monoclinic NaIn2Br3 (C2/c) (C2 ordering, 56% unlike pairs) was studied in SevenNet-l3i5 (machine-learned potential), where its bulk modulus K equals 12 GPa.

Within DFT (r2SCAN), tetragonal HfNi4Zn2Ge (P4/mmm) is found to have a bulk modulus K of 169 GPa.

Within DFT (LDA), tetragonal RhPtAl2 (P4/mmm) is found to have a lowest zone-center optical phonon frequency (negative if imaginary) of 85.99 cm^-1, a reflectance (589 nm) of 41.05 %, a refractive index at a wavelength of 589 nm of 2.418, an absorption index k at 589 nm of 2.174, a refractive index at a wavelength of 193 nm of 2.378 and an absorption index k at 193 nm of 1.837.

Within DFT (r2SCAN), orthorhombic Ti2NbN3 (Immm) is found to have a maximum first-shell bond length around nitrogen of 2.203 Å.

Within DFT (PBEsol), wurtzite-derived beryllium silicon nitride (-1.6% uniaxial deformation along [010]) is found to have an a of 4.994 Å, a unit cell dimension b of 5.652 Å, a cell length c of 4.684 Å, a density of 3.271 g/cm^3, a mean distance to the closest neighbouring atom of 1.740 Å and a shortest bond length from N to its first coordination sphere of 1.739 Å. When BeSiN2 (Pna21) is measured, a = 2.869, c = 4.668 Å (mean value; basic cell, superstructure ignored, on the paper's own axes). When unstrained BeSiN2 (Pna21) is measured, the density is 3.24 g/cm³ (298 K, X-ray).

Within PET-MAD-S 1.6 (machine-learned potential), monoclinic ordered Sn0.6Ge0.4 (Cm) (applied [100]–[010] shear of +1.2%) is found to have an E_strain of 0.209 meV/atom and a shear stress of 0.215 GPa.

tetragonal cerium fluorosulfide (CeSF) (P4/nmm) (+1.5% biaxial (001) strain at constant perpendicular cell length) was studied in DFT (PBEsol), where its electronic DOS in a window of about ±0.2 eV centered on the Fermi energy equals 2.488 states/eV per atom, its near-E_F spin polarization equals 96.27 %, its maximum atom-resolved spin moment equals 0.888 μB, its E_strain equals 4.942 meV/atom and its average in-plane stress (tensile positive) equals 3.130 GPa.

Within DFT (r2SCAN), GaVO4 (C2/m) is found to have a density of 4.502 g/cm^3, a mean distance to the closest neighbouring atom of 1.780 Å, an a of 12.06 Å, a unit cell dimension b of 3.627 Å, a cell length c of 6.529 Å and an interaxial angle β in the conventional cell of 107.5 °.

Within PET-OMAD-S (machine-learned potential), orthorhombic CdBe3S3Se (Pmm2) is found to have a Hill shear modulus of 41.28 GPa, a Hill-averaged Young's modulus of 105.4 GPa, a Poisson's ratio (Hill) of 0.277, a longitudinal wave velocity of the polycrystalline aggregate of 5.922 km s⁻¹, a polycrystalline shear wave velocity of 3.289 km s⁻¹ and a Debye temperature from elastic constants of 423.2 K.

orthorhombic dicobalt boride (Co2B) (Fddd) (AFM, alternating (100) planes) was studied in DFT (PBEsol), where its total magnetic moment per atom equals 0.00 μB/atom. Experimentally, Co2B (I4/mcm) has a net moment of 0.54 μB/atom (at a low temperature, by magnetometry, on a single crystal).

monoclinic MnRuBr6 (C2/m) ((010) biaxial strain, ε = -2.4%) was studied in rev-vdW-DF2, where its volume per atom equals 25.4 A^3/atom.

Ta2Ti3 (C2/m) was studied in DFT (r2SCAN), where its mean distance d_avg of the 12 nearest atoms from the Ti site equals 2.983 Å.

Within MACE-MPA-0 (machine-learned potential), Fe6BGe2 (P-62m) is found to have a bulk modulus K of 157 GPa.

Within DFT (r2SCAN), Co9B2Ge4 (I-42m) (+4.5% uniaxial strain along [001]) is found to have a ⟨ε_⊥⟩ of -1.122 %.

orthorhombic ordered Cs2AuP0.5As0.5 (Amm2) was studied in DFT (r2SCAN), where its ΔH_f equals -0.60 eV/atom.

orthorhombic Au2GeSe3 (Cmc2_1) ((100) biaxial strain, ε = -1.5%) was studied in rev-vdW-DF2, where its calculated direct band gap equals 0.864 eV.